DFT (PBEsol) gives a (010)-oriented IrAl₃ surface (space group #12) (5.8 Å film) an E_vac − EF of 4.34 eV. DFT (PBEsol) gives a (110)-oriented Al₂MnCu surface (space group #123) (8.0 Å film) a net magnetic moment μ of 0.67 μ_B/atom. PBE+D3(BJ) predicts that a neutral I vacancy (V(I)) (next to 1 Au and 2 Li) in LiAgAu₂I₈ (space group #2) (24-atom cell, from the pure elements) has a formation energy E_f of 1.50 eV. DFT (PBEsol) gives substitutional Al on the Si site (Al(Si)) in ordered Si₀.₅Ge₀.₅ (space group #51) (1 in 16) an energy of substitution of 0.49 eV. DFT-LDA predicts that the (11-20) surface of LaNdO3 (space group P3m1) (3.8 Å film) has a mean NN distance of 2.184 Å, a distance between the top and bottom atomic planes of the slab of 2.116 Å and a minimum nearest-neighbour distance of 2.149 Å. DFT (PBEsol) predicts that a (11-20)-oriented ZrTi₂ surface (space group #187) (11.7 Å film) has an E_vac − EF of 4.34 eV. MACE-MPA-0 (machine-learned potential) gives a (110)-oriented RhAl₃ surface (space group #123) (6.0 Å film) an E_surf of 1.28 J m⁻². DFT (PBEsol) predicts that the neutral H interstitial (Hᵢ) in ordered W₀.₇₅Mo₀.₂₅O₃ (space group #75) (32-atom cell) has a computed largest eigenvalue gap in the neighborhood of the Fermi level of 0.820 eV and a computed electronic gap between occupied and empty levels of 0.119 eV. LAK predicts that a neutral Sb vacancy (V(Sb)) (site 2 of 2) in In₃AsSb₂ (space group #156) (24-atom cell, from the pure elements) (remark: doubtful: it includes the strain energy of another functional's geometry) has a formation energy E_f of 1.81 eV. DFT-LDA predicts that an atomically thin sheet of HfSTe (space group #12) (2 layers) has a computed VBM–CBM gap of 0.00 eV. vdW-DF predicts that a (0001)-oriented MnZn₃ surface (space group #194) (8.7 Å film) has a maximum site-projected spin moment of 3.864 Bohr magnetons. r2SCAN meta-GGA gives a neutral N vacancy in Ta4CN (space group P-3m1) (24-atom cell, from the pure elements) (remark: doubtful: it includes the strain energy of another functional's geometry) a formation energy E_f of 3.24 eV. PET-OMAD-S (machine-learned potential) predicts that the (100) surface of CoNiSi2 (space group P21) (13.4 Å film) has an E_surf of 1.98 J m⁻². SCAN gives cubic CsPbI₃ a V/N of 50.1 Å³ per atom. In experiments on CsPbI3 (Pnma), the volume is 44.39 Å³/atom (293 K, diffraction). DFT (PBEsol) gives a (0001)-oriented CrSi2-type TaGe₂ surface (13.5 Å film) an E_surf of 2.00 J m⁻². DFT-LDA gives an atomically thin sheet of Hf₂VS₄Se₂ (space group #8) (2 layers) a computed VBM–CBM gap of 0.00 eV. mBJ gives YInGeSiO₇ (space group #1) a computed VBM–CBM gap of 5.22 eV. PET-OMat-S (machine-learned potential) predicts that Cd6S5Te (space group P3m1) has a ΔHf of -0.59 eV/atom. DFT-LDA gives Ca6SiGeN2 (space group Fm-3m) a mean density of states in a window of roughly ±0.4 eV centred on EF of 0.694 states/eV per atom, a GH of 44.53 GPa, an E_Hill of 109.4 GPa, a maximum phonon frequency at Γ (simulation cell) of 433.0 cm-1, an E_mix (ref. Ca₃GeN and Ca₃SiN, both Pm-3m) of 0.026 meV atom⁻¹ and a Poisson's ratio (Voigt–Reuss–Hill average) of 0.229. DFT (PBEsol) gives Na2S (space group Pnma) a V/N of 21.0 Å³ per atom. As measured, Na2S (Fm-3m) has a volume of 23.39 Å³/atom (diffraction). DFT (PBEsol) gives KLaTi₂O₆ (space group #121) a ΔHf of -3.14 eV/atom. PBE+rVV10L gives ordered Hf₀.₇₅Zr₀.₂₅C (space group #221) a V/N of 12.6 Å³ per atom. DFT (PBE) gives the (100) surface of GaAlN2 (space group Pmn21) (6.3 Å film) a mean NN distance of 1.850 Å, a distance between the top and bottom atomic planes of the slab of 4.849 Å and a minimum nearest-neighbour distance of 1.796 Å. r2SCAN meta-GGA predicts that substitutional N on the O site (N(O)) (next to 1 Sb and 1 Ta) in K₂TaSbO₆ (space group #123) (16.7% N) (remark: doubtful) has a maximum site-projected spin moment of 0.553 Bohr magnetons.